Calculated properties

DFT (PBE) predicts that rock-salt ScSe has a mass per unit volume of 4.997 g/cc, a mean distance to the closest neighbouring atom of 2.741 Å, a lattice parameter along the a axis of 5.482 Å and an average distance from the Sc site to its 6 nearest neighbors of 2.741 Å. As measured, ScSe (Fm-3m) has a = 5.437 Å (diffraction).
DFT (PBE) predicts that Pt$_{2}$Cu$_{3}$Al$_{3}$ (P$\bar{6}$m2) has a mass per unit volume of 9.115 g/cc, a mean distance to the closest neighbouring atom of 2.495 Å, a lattice parameter along the a axis of 4.233 Å, a unit-cell edge length c of 7.771 Å and an average distance from the Pt site to its 11 nearest neighbors of 2.648 Å.
DFT (PBEsol) gives KCdBi (P4/nmm) a mass per unit volume of 6.054 g/cc, a mean distance to the closest neighbouring atom of 3.213 Å, a lattice parameter along the a axis of 4.875 Å, a unit-cell edge length c of 8.322 Å and an average distance from the Cd site to its 4 nearest neighbors of 3.027 Å.
DFT (PBEsol) predicts that Fe3MnPt3Ni (P2/m) has a mass per unit volume of 13.81 g/cc, a mean distance to the closest neighbouring atom of 2.558 Å, a lattice parameter along the a axis of 4.518 Å, a unit cell dimension b of 2.683 Å, a unit-cell edge length c of 8.774 Å and a β (conventional cell) of 101.7 °.
DFT (PBE) predicts that CaZnPt$_{2}$F$_{12}$ (P$\bar{1}$) has a mass per unit volume of 5.182 g/cc, a mean distance to the closest neighbouring atom of 1.984 Å, a lattice parameter along the a axis of 5.261 Å, a unit cell dimension b of 5.614 Å, a unit-cell edge length c of 9.306 Å and an average distance from the Ca site to its 6 nearest neighbors of 2.274 Å.
PBE+D3(BJ) gives HfTe2 (P-3m1) a mass per unit volume of 8.411 g/cc, a mean distance to the closest neighbouring atom of 2.870 Å, a lattice parameter along the a axis of 3.882 Å, a unit-cell edge length c of 6.560 Å and an average distance from the Hf site to its 6 nearest neighbors of 2.870 Å. When it is measured, a = 3.95, c = 6.66 Å (hexagonal).
DFT (PBE) gives SrCoSeO$_{2}$ (P4/mmm) a mass per unit volume of 5.374 g/cc, a mean distance to the closest neighbouring atom of 2.268 Å, a lattice parameter along the a axis of 4.024 Å, a unit-cell edge length c of 4.915 Å and an average distance from the Se site to its 2 nearest neighbors of 2.458 Å.
DFT (PBE) predicts that RuCo (R$\bar{3}$m) has a mass per unit volume of 10.66 g/cc, a mean distance to the closest neighbouring atom of 2.584 Å, a lattice parameter along the a axis of 2.621 Å, a unit-cell edge length c of 12.56 Å and an average distance from the Ru site to its 12 nearest neighbors of 2.602 Å.
DFT (PBEsol) predicts that hcp Au has a mass per unit volume of 19.24 g/cc, a lattice parameter along the a axis of 2.859 Å and a unit-cell edge length c of 4.802 Å. As measured, it has a = 2.9, c = 4.88 Å (diffraction). As measured, Au (Fm-3m) has a density of 19.3 g/cm³ (pure).
DFT (PBEsol) gives Ni$_{3}$Sb (Pm$\bar{3}$m) a mass per unit volume of 9.913 g/cc, a mean distance to the closest neighbouring atom of 2.603 Å, a lattice parameter along the a axis of 3.681 Å and an average distance from the Sb site to its 12 nearest neighbors of 2.603 Å.
DFT (PBEsol) predicts that Na$_{2}$BiNbO$_{6}$ (R3) has a mass per unit volume of 5.904 g/cc, a mean distance to the closest neighbouring atom of 2.057 Å, a lattice parameter along the a axis of 5.588 Å and an average distance from the Bi site to its 6 nearest neighbors of 2.101 Å.
DFT (PBE) gives Mn3Sn (P63/mmc) (spins alternating (0001) planes) a mass per unit volume of 8.420 g/cc and a mean distance to the closest neighbouring atom of 2.561 Å.
rev-vdW-DF2 predicts that CdMoCl$_{6}$ (R$\bar{3}$m) has a mass per unit volume of 2.751 g/cc, a mean distance to the closest neighbouring atom of 2.424 Å, a lattice parameter along the a axis of 11.60 Å, a unit-cell edge length c of 6.547 Å and an average distance from the Mo site to its 6 nearest neighbors of 2.389 Å.
DFT (PBEsol) predicts that VO$_{2}$ (Pbca) has a mass per unit volume of 4.599 g/cc, a mean distance to the closest neighbouring atom of 1.830 Å, a lattice parameter along the a axis of 5.050 Å, a unit cell dimension b of 8.927 Å, a unit-cell edge length c of 5.314 Å and an average distance from the V site to its 6 nearest neighbors of 1.917 Å. When VO2 (P21/c) is measured, the density is 4.68 g/cm³.
DFT (PBEsol) gives ordered Cs$_{0.25}$Rb$_{0.75}$H (Pm$\bar{3}$m) ([110] axis strained uniaxially by -0.75%) a mass per unit volume of 2.988 g/cc, a mean distance to the closest neighbouring atom of 3.009 Å, a smallest first-neighbour distance of rubidium of 3.009 Å, a largest Rb–ligand distance in the first coordination shell of 3.018 Å and an average transverse strain of 0.174 %.
DFT (PBEsol) predicts that ZrPt (Pm$\bar{3}$m) has a mass per unit volume of 13.06 g/cc, a mean distance to the closest neighbouring atom of 2.870 Å, a lattice parameter along the a axis of 3.314 Å and an average distance from the Zr site to its 8 nearest neighbors of 2.870 Å. Experiment gives it a = 3.31 Å (diffraction).
DFT (PBEsol) gives L12 Pt$_{3}$Fe a mass per unit volume of 18.59 g/cc, a mean distance to the closest neighbouring atom of 2.725 Å, a lattice parameter along the a axis of 3.854 Å and an average distance from the Pt site to its 12 nearest neighbors of 2.725 Å. In experiments on it, the density is 18.41 g/cm³ (isoferroplatinum, calculated from X-ray cell) and a = 3.88 Å (L1_2).
DFT (PBEsol) gives SnHgSe$_{2}$ (P$\bar{4}$m2) a mass per unit volume of 6.049 g/cc, a mean distance to the closest neighbouring atom of 2.726 Å, a lattice parameter along the a axis of 4.471 Å, a unit-cell edge length c of 6.554 Å and an average distance from the Sn site to its 4 nearest neighbors of 2.872 Å.
DFT (PBE) predicts that ordered Hf$_{0.2}$Zr$_{0.8}$S$_{2}$ (R$\bar{3}$m) has a mass per unit volume of 4.693 g/cc, a mean distance to the closest neighbouring atom of 2.701 Å, a lattice parameter along the a axis of 4.420 Å, a unit-cell edge length c of 54.21 Å and an average distance from the S site to its 4 nearest neighbors of 2.708 Å.
DFT (PBEsol) predicts that WCu (R$\bar{3}$m) has a mass per unit volume of 14.80 g/cc, a mean distance to the closest neighbouring atom of 2.676 Å, a lattice parameter along the a axis of 2.676 Å, a unit-cell edge length c of 13.42 Å and an average distance from the W site to its 12 nearest neighbors of 2.697 Å.
DFT (PBE) gives NaAgSn (P6$_{3}$/mmc) a mass per unit volume of 6.019 g/cc, a mean distance to the closest neighbouring atom of 2.986 Å, a lattice parameter along the a axis of 4.974 Å, a unit-cell edge length c of 6.426 Å and an average distance from the Ag site to its 3 nearest neighbors of 2.872 Å.
DFT (PBEsol) predicts that SbGaAs$_{2}$ (Pm) has a mass per unit volume of 5.291 g/cc, a mean distance to the closest neighbouring atom of 2.520 Å, a lattice parameter along the a axis of 9.481 Å, a unit cell dimension b of 3.946 Å, a unit-cell edge length c of 11.68 Å and a β (conventional cell) of 101.3 °.
DFT (PBEsol) predicts that cubic perovskite CaZrO$_{3}$ has a mass per unit volume of 4.318 g/cc, a mean distance to the closest neighbouring atom of 2.220 Å, a lattice parameter along the a axis of 4.101 Å and an average distance from the Zr site to its 6 nearest neighbors of 2.050 Å. Experiment gives it a = 4.02 Å (diffraction). Experiment gives CaZrO3 (perovskite type, Pnma) a density of 4.621 g/cm³ (X-ray cell volume).
DFT (PBEsol) gives InLi7O4 (Pmmm) a mass per unit volume of 2.839 g/cc, a mean distance to the closest neighbouring atom of 1.899 Å, a lattice parameter along the a axis of 3.010 Å, a unit cell dimension b of 6.259 Å and an average distance from the Li site to its 2 nearest neighbors of 1.906 Å.